Calculated properties

Q: What does DD-PBE0 give for Y$_{4}$SeS$_{3}$Cl$_{4}$ (Fmm2)?
A: The theoretical VBM–CBM gap is 4.43 eV.

Q: What does DFT-PBEsol give for CuYTe$_{2}$ (R3m) (remark: doubtful: the gap is so narrow that the bands may be crossed or inverted)?
A: The theoretical VBM–CBM gap is 0.09 eV.
As measured, CuYTe2 (low-temperature trigonal, P-3m1) has a band gap of 0.6 eV (ceramic).

Q: What does rev-vdW-DF2 give for Ba$_{4}$SrTe$_{5}$ (R$\bar{3}$m) (uniaxial [0001] strain of +1.2%)?
A: The theoretical VBM–CBM gap is 1.47 eV.

Q: What does HISS+SOC give for Cd$_{2}$Zn$_{2}$S$_{3}$Te (R3m)?
A: The theoretical VBM–CBM gap is 0.52 eV.

Q: What does DFT-HSE06 give for Pt$_{3}$Cd (P$\bar{6}$m2)?
A: The theoretical VBM–CBM gap is 0.00 eV.

Q: What does DFT-HSE06 give for strontium zincate (R$\bar{3}$m) (under biaxial strain of -2% in the (10$\bar{1}$0) plane)?
A: The theoretical VBM–CBM gap is 3.89 eV.
When SrZnO2 (Pnma) is measured, the band gap is 3.95 eV (nanostructure, optical absorption edge).

Task: estimate the LDA (VWN)+SOC result for TiTa$_{2}$Mo (P4/mmm).
Answer: theoretical VBM–CBM gap 0.00 eV

Q: What does DFT-r2SCAN give for BaCdO$_{2}$ (R$\bar{3}$m)?
A: The theoretical VBM–CBM gap is 2.15 eV.